Q: What does DFT-PBE give for PtNiSn2 (P-3m1)?
A: The formation energy from the elements is -0.4 eV/atom.

Q: What does DFT-PBEsol give for dilithium oxide (Pn3̄m) (remark: doubtful: the cell is unstable against strain in DFT)?
A: The second-order elastic constant C11 is 47.56 GPa, the second-order elastic constant C12 is 56.25 GPa and the second-order elastic constant C44 is 31.85 GPa.

Q: What does DFT-PBE give for Ir5CoAl6 (Cmmm) (+2% uniaxial strain along [100])?
A: The near-Fermi-level density of states (DOS, window half-width ≈ 0.4 eV) is 0.254 states/eV per atom, the degree of spin polarisation around E_F is 24.05 %, the largest local magnetic moment (spin contribution) is 0.680 μ_B, the ΔE vs. the undeformed cell is 4.828 meV/atom and the uniaxial stress (tension positive) is 5.766 GPa.

Task: estimate the DFT-r2SCAN result for Al2 Ga1 In5 N6 Sb2 (Pm).
Answer: formation energy from the elements -0.4 eV/atom

Task: estimate the DFT-PBE result for C2 Ge1 Mn6 Sn1 (P4/mmm) (under biaxial strain of -1.5% in the (001) plane).
Answer: near-Fermi-level density of states (DOS, window half-width ≈ 0.2 eV) 0.701 states/eV per atom, degree of spin polarisation around E_F -38.93 % and largest local magnetic moment (spin contribution) 1.089 μ_B

Task: estimate the PET-OMAD-S (machine-learned potential) result for Al1 B3 N2 Sb2 (Pmm2).
Answer: formation energy from the elements 0.2 eV/atom

Task: estimate the DFT-PBEsol result for CuAu-I-type PtMn (+2% axial strain in the [001] direction) (remark: doubtful: the run may have ended in a false, metastable or unconverged electronic or spin state).
Answer: ⟨ε_⊥⟩ -0.718 %

Task: estimate the GW (G0W0@PBE) result for Cd1 S3 Se1 Zn3 (R3m).
Answer: theoretical minimum vertical band gap 2.419 eV

Q: What does MACE-MPA-0 (machine-learned potential) give for LiPdSn2 (Fm-3m)?
A: The mean atomic volume is 20 Å³ per atom.

Measurements on V2O5 (Pmmn) find a volume of 12.80 Å³/atom (292 K, diffraction).
Q: What does DFT-PBEsol give for divanadium pentoxide (P2₁/c)?
A: The mean atomic volume is 14 Å³ per atom.

Task: estimate the DFT-PBE result for Zn2SSe (P-4m2) (+1.5% biaxial strain in the (001) plane, other dimensions held) (remark: without LO-TO splitting).
Answer: top zone-centre optical mode 258 cm^-1

Q: What does DFT-PBEsol give for manganese(IV) oxide (Pnnm) (+2% axial strain in the [001] direction)?
A: The longest O–neighbour distance in the first coordination sphere is 1.879 angstrom and the ⟨ε_⊥⟩ is -0.622 %.

Task: estimate the HSE06@PBE result for gold sesquioxide (Fdd2) (+2.4% axial strain in the [001] direction).
Answer: theoretical minimum vertical band gap 2.780 eV

Task: estimate the DFT-PBE result for As1 B2 N1 (R3m).
Answer: density ρ 4.620 g/cc, average nearest-neighbor distance ⟨d_NN⟩ 1.726 angstrom, a-axis lattice constant 3.033 angstrom, unit-cell edge length c 14.96 angstrom and mean bond length between the As site and its 4 nearest neighbours 1.979 angstrom

Task: estimate the PBE+D4 result for orthorhombic magnesium silicon nitride (remark: doubtful: the cell isn't fully relaxed).
Answer: mean atomic volume 11 Å³ per atom

Q: What does PET-OMat-S (machine-learned potential) give for Cd1 Pb1 Pt1 (Imma) (remark: without LO-TO splitting)?
A: The top zone-centre optical mode is 182 cm^-1.

Task: estimate the DFT-HSE06 result for Hg3 Mg3 Se8 Zn2 (Cmm2) (lattice fixed to that of Cd₃Hg₃Zn₂Se₈).
Answer: theoretical band gap 1.5 eV

Q: What does DFT-r2SCAN give for tritin tetranitride (P31c) (remark: doubtful: it includes the strain energy of another functional's geometry)?
A: The formation energy from the elements is 0.2 eV/atom.

Q: What does LAK give for ordered InP₀.₅Sb₀.₅ (R3̄m) (under biaxial strain of +3% in the (0001) plane)?
A: The near-Fermi-level density of states (DOS, window half-width ≈ 0.2 eV) is 0.475 states/eV per atom and the mean Fermi velocity ⟨v_F⟩ is 7.364 10⁵ m/s.

Task: estimate the MACE-MPA-0 (machine-learned potential) result for Y2Sc2GaN5 (R3m).
Answer: frequency of the lowest Γ-point optical mode (negative values denote imaginary frequencies) 70.52 cm^-1

Q: What does DFT-PBE give for Co6 Li3 Pd1 Ti3 (P6₃/mmc)?
A: The mean atomic volume is 13 Å³ per atom.

Task: estimate the WC result for Al1 C1 Nb1 Ti1 (P3̄m1) (P3̄m1 configuration, 0% heteroatomic pairs).
Answer: near-Fermi-level density of states (DOS, window half-width ≈ 0.4 eV) 0.354 states/eV per atom

Q: What does DFT-PBEsol give for Mo3 Re1 S8 (Pmm2)?
A: The near-Fermi-level density of states (DOS, window half-width ≈ 0.4 eV) is 0.278 states/eV per atom.

Task: estimate the SevenNet-l3i5 (machine-learned potential) result for L12 Fe3Ni (Pm-3m).
Answer: Hill shear modulus 57.37 GPa, Young's modulus (Voigt–Reuss–Hill average) 152.7 GPa, second-order elastic constant C11 178.5 GPa, second-order elastic constant C12 136.6 GPa, second-order elastic constant C44 109.4 GPa and Poisson's ratio (Hill) 0.331

Q: What does SevenNet-0 (machine-learned potential) give for Ge2 O6 Ti1 Zr1 (P4/mmm)?
A: The formation energy from the elements is -2.0 eV/atom.

Task: estimate the DFT-r2SCAN result for VRuO4 (Cmmm) (-1.2% uniaxial strain along [001]).
Answer: DOS at E_F 0.544 states/eV per atom

Task: estimate the DFT-r2SCAN result for Cd1 Te3 Zn2 (P6₃mc).
Answer: frequency of the lowest Γ-point optical mode (negative values denote imaginary frequencies) 21.50 cm^-1

Q: What does PBE+D3(BJ) give for ordered WS₁.₇₅Se₀.₂₅ (P3m1) (+1% (0001) biaxial strain, out-of-plane dimension fixed)?
A: The average nearest-neighbor distance ⟨d_NN⟩ is 2.426 angstrom, the shortest W–neighbor distance in the first coordination shell is 2.410 angstrom and the longest W–neighbour distance in the first coordination sphere is 2.529 angstrom.

Task: estimate the DFT-PBE result for Mg2Zn2STe3 (Pm).
Answer: m_h* (harmonic average over directions) 0.339 mₑ

Q: What does DFT-PBE give for HfGe2SnO8 (P-4m2) (on the lattice of HfZr2SnO8)?
A: The average nearest-neighbor distance ⟨d_NN⟩ is 2.010 angstrom and the mean bond length between the Ge site and its 4 nearest neighbours is 1.993 angstrom.

Experiment gives Ag1 Se2 Tl1 (P-31m) a volume of 28.01 Å³/atom (diffraction).
Q: What does PET-OMat-S (machine-learned potential) give for Ag1 Se2 Tl1 (P3m1)?
A: The mean atomic volume is 30 Å³ per atom.

Task: estimate the DFT-PBEsol result for SrB6 (Pm-3m) (-1.6% uniaxial strain along [110]).
Answer: ΔE vs. the undeformed cell 1.886 meV/atom and uniaxial stress (tension positive) -3.560 GPa